First-principles data

TaSi3C2Ge2 (P3m1) | RPBE (remark: doubtful: it includes the strain energy of another functional's geometry) | formation energy per atom: 0.22 eV/atom
cubic VFe (Pm-3m, cubic) | AM05 | mean atomic volume: 11.4 A^3/atom [measured: volume = 12.32 Å³/atom (diffraction)]
rhombohedral Sn2Si2CGe3 (R3m, rhombohedral), at 3 GPa | DFT-r2SCAN | density of states within about 0.2 eV of the Fermi energy: 0.172 states/eV per atom
trigonal In3PAs2 (P3m1, trigonal), [0001] axis strained uniaxially by -1% | DFT-PBE | lowest q = 0 optical phonon frequency ν_opt (minus sign if imaginary): 36.43 cm^-1
Si4GeC2Sn (Pm), Pm order with 57% unlike pairs | DFT-PBEsol | lattice constant a: 5.966 Å | lattice constant b: 3.478 Å | length of lattice vector c: 6.308 Å | density ρ: 4.158 g/cc | mean distance to the closest neighbouring atom: 2.080 Å
monoclinic ordered Sn0.875Ge0.125O (Cm, monoclinic) | DFT (LDA) | hole effective mass (harmonic mean over directions): 0.881 mₑ
LaInNi2O6 (R3) | PET-OMat-S (machine-learned potential) (remark: without LO-TO splitting) | highest optical phonon frequency at Γ: 536 cm^-1
half-Heusler HfNiSi, (001) in-plane biaxial strain of -2.25% | PET-OMat-S (machine-learned potential) | energy relative to the unstrained structure: 17.31 meV per atom | half-trace of the in-plane stress tensor (compression negative): -7.920 GPa
HfNbC2 (P4/mmm) | PBE+rVV10L | density of states within about 0.2 eV of the Fermi energy: 0.306 states/eV per atom | mean carrier speed at the Fermi energy: 6.936 10⁵ m/s
orthorhombic MnS (manganese(II) sulfide) (Cmc21, orthorhombic), sheared by +4.5% between the [100] and [010] axes | DFT-PBE | max. atomic spin moment ms: 3.978 Bohr magnetons [measured: unstrained MnS (α, Fm-3m): ordered moment = 5 μB (for Mn, low temperature, neutron diffraction)]
trigonal TaSi2C3 (P3m1, trigonal) | DFT-PBEsol | mean atomic volume: 11.6 A^3/atom
TiO2(B) (C2/m), +1.2% uniaxial strain along [010] | Buckingham (force field) | mean atomic volume: 12.0 A^3/atom [measured: unstrained TiO2 (P42/mnm): volume = 10.41 Å³/atom (diffraction)]
ZrReS2Te2 (P-6m2) | PBE+D3(BJ) | mean atomic volume: 21.8 A^3/atom
tetragonal V2Al (P42/mnm, tetragonal) | PET-OMat-S (machine-learned potential) | lowest q = 0 optical phonon frequency ν_opt (minus sign if imaginary): 73.88 cm^-1
SnHfO4 (P21/c) | DFT-PBE | calculated E_gap: 2.37 eV
trigonal ordered Cd0.5Zn0.5O (P3m1, trigonal) | DFT-r2SCAN | density ρ: 6.197 g/cc | mean distance to the closest neighbouring atom: 2.021 Å | lattice constant a: 3.390 Å | length of lattice vector c: 5.648 Å | minimum nearest-neighbour distance for Cd: 2.165 Å